We ran r2SCAN+rVV10 on CuCd2InS4 (I-4) and found that its modulus of elasticity in shear is 21 GPa and its E is 56 GPa.
When Tb4MgGa6Al6 (Im-3m) is calculated with DFT-r2SCAN, the modulus of elasticity in shear is 43 GPa and the E is 109 GPa.
We ran phonons alone in PBEsol, with the spins held in order, at 300 K on Fe2Pd (I4/mmm, no. 139) and found that its phonon-limited electrical resistivity at room temperature is 4.28 μΩ cm and its electron mean free path due to electron-phonon scattering at room temperature is 42.5 nm.
When Mg5Bi2Sb8 (I4122, no. 98) (temperature: 900, bands: hse06, doping: 19) is calculated with Boltzmann transport at a constant relaxation time (r2SCAN's bands fitted to HSE06's, with spin-orbit coupling), the n-type Seebeck coefficient S (10¹⁹ cm⁻³, 900 K, CRTA) is -431 uV/K, the electron inertial (conductivity) effective mass at 900 K for n = 10¹⁹ cm⁻³ is 0.36 m₀, the Nv*K* for 10¹⁹ electrons/cm³ at T = 900 K is 4.2, the doping-optimized n-type power factor at 900 K for a 10 fs scattering time is 45.1 μW/(cm K²), the best-axis power factor S²σ at optimal electron doping at 900 K for a relaxation time of 10 fs is 53.2 μW/(cm K²) and the n-type PF_best/PF_worst at 900 K and the optimal doping for the best axis is 1.8.
When Cd2Ga4SiP4S4 (P-4, no. 81) is calculated with Meep, on r2SCAN with the gap of HSE06, the efficiency of one zone of a flat lens at a wavelength of 633 nm is 80 %.
We ran DFT-r2SCAN on the (101) surface plane of Ag2AuPSe4 (Pmn21, no. 31) and found that its surface energy is 0.18 J m-2.
We ran DFT-r2SCAN on SrLa2Bi2O2 (I4/mmm, no. 139) and found that its modulus of elasticity in shear is 22 GPa and its E is 58 GPa.
We ran r2SCAN+rVV10 on Li2RhIr (P-6m2, no. 187) and found that its spin polarization P of the electric current (P < 0 for minority spin) is 8 %, its root mean square Fermi velocity is 6.45 10⁵ m/s, its minimum plasma energy ħω_p over all directions is 0.34 eV, its ρλ figure of merit is 8.4 10⁻¹⁶ Ω m², its best-axis ρλ product is 5.6 10⁻¹⁶ Ω m² and its max. eigenvalue of the ωp tensor is 8.36 eV.
When Cu4Hf3O8 (R-3m, no. 166) is calculated with r2SCAN+U, the modulus of elasticity in shear is 41 GPa and the E is 111 GPa.
We ran DFT-r2SCAN on Cu4Ti11S24 (R-3) and found that its modulus of elasticity in shear is 31 GPa and its E is 78 GPa.
We ran G₀W₀@r2SCAN on Ta4CN3 (Pm-3m) and found that its excited-electron lifetime at 2 eV from one-shot GW is 6.6 fs, its electron IMFP at 2 eV (G0W0) is 3.8 nm, its electron IMFP at 5 eV (G0W0) is 1.5 nm, its G0W0 hole lifetime at 2 eV is 8.1 fs and its inelastic scattering length of holes at 2 eV in the G0W0 approximation is 7.3 nm.
When Tl2AgGa3Al4S12 (P21, no. 4) is calculated with DFT-HSE06, the calculated smallest direct gap is 3.75 eV.
When HfBi (Pnma, no. 62) is calculated with DFT-r2SCAN, the ΔHf is -0.18 eV atom⁻¹.
We ran DFT-r2SCAN on alpha-cristobalite SiO2 and found that its atomic volume is 14.3 Å³/atom. In the lab, SiO2 (P41212) shows a volume of 14.11 Å³/atom (10 K, diffraction).
When BaTiHO2 (P4/mmm, no. 123) is calculated with DFT-r2SCAN, the modulus of elasticity in shear is 82 GPa and the E is 203 GPa.
When LiZr2Rh2AgSn2 (R3m, no. 160) is calculated with r2SCAN+rVV10, the atomic volume is 17.3 Å³/atom.